compound & symmetry & case & theory & remark & result & experimental value \\
\hline
Bi2As4SeTe8 & Cm & - & PBE+D3(BJ) & doubtful: the gap is so narrow that the bands may be inverted & hole mass (harmonic mean over directions) 0.104 m_e & - \\
rutile tin(IV) oxide & P4$_{2}$/mnm, no. 136 & biaxially strained by -0.75% in the (110) plane & PBEsol & - & mean electron effective mass 0.19 m_e & unstrained SnO2 (P42/mnm): electron mass 0.3 m_e (density-of-states) \\
WRu3O8 & P2/m & +4.5% biaxial strain in the (001) plane & optB86b-vdW & doubtful: the average over energy may be far from the value at the Fermi level itself, and can even change the other way & density of states within about 0.4 eV of the Fermi level 0.680 states/eV per atom & - \\
zinc-blende gallium monoarsenide & F$\bar{4}$3m, no. 216 & biaxially strained by +3% in the (001) plane & MACE-MPA-0 (machine-learned potential) & - & volume 24 Å³/atom & unstrained GaAs (F-43m): volume 22.59 Å³/atom (diffraction) \\
m-lithium zirconium oxide & - & biaxially strained by +0.5% in the (001) plane & PBE & - & energy relative to the unstrained cell 0.310 meV/atom; mean in-plane stress, positive in tension 1.023 GPa & - \\
indium monoantimonide-I & - & - & r²SCAN & - & volume 35 Å³/atom & volume 34.12 Å³/atom (diffraction) \\
trigonal ZrTiSe$_{4}$ & P$\bar{3}$m1, no. 164 & - & rev-vdW-DF2 & - & density 5.442 g/cm³; mean distance to the nearest neighbour 2.629 Å; lattice constant a 3.649 Å; lattice constant c 24.07 Å; mean distance from the Ti site to its 6 nearest neighbours 2.583 Å & - \\
rhombohedral elemental antimony & R$\bar{3}$m, no. 166 & biaxially strained by -2.4% in the (0001) plane & LDA & - & volume 29 Å³/atom & unstrained Sb (R-3m): volume 30.21 Å³/atom (299 K, diffraction) \\
monoclinic NiTi$_{7}$Si$_{8}$ & Pm, no. 6 & - & r²SCAN & - & lattice constant a 6.375 Å; lattice constant b 3.634 Å; lattice constant c 9.978 Å; density 4.446 g/cm³; mean distance to the nearest neighbour 2.451 Å; β of the conventional cell 92.13 ° & - \\
tetragonal Ag$_{2}$NaPS$_{4}$ & P$\bar{4}$2c, no. 112 & - & PBE+D4 & - & energy relative to the I-42m order 51.70 meV/atom & - \\
Na2Cr3GaO8 & C2/c & - & r²SCAN & - & largest spin moment on one atom 2.850 μB & - \\
trigonal Al$_{2}$Ga$_{6}$P$_{7}$As & P3m1, no. 156 & biaxially strained by +0.75% in the (0001) plane & GFN1-xTB (tight binding) & - & volume 23 Å³/atom & - \\
trigonal NbMnP$_{2}$ & P$\bar{3}$m1, no. 164 & - & MACE-MPA-0 (machine-learned potential) & without LO-TO splitting & highest zone-center phonon frequency 324 cm-1 & - \\
rock-salt silver monochloride & - & - & r2SCAN+D4 & - & mean electronic relative permittivity 4.575 & electronic permittivity 4.01 (NaCl type) \\
monoclinic HfSnSi$_{2}$O$_{8}$ & Cm, no. 8 & - & r²SCAN & - & formation energy -2.8 eV/atom & - \\
orthorhombic AlInSc$_{2}$N$_{4}$ & Pmmm, no. 47 & biaxially strained by -1.5% in the (001) plane & PBE & - & hole mass (harmonic mean over directions) 0.324 m_e; energy relative to the unstrained cell 7.175 meV/atom; mean in-plane stress, positive in tension -6.812 GPa & - \\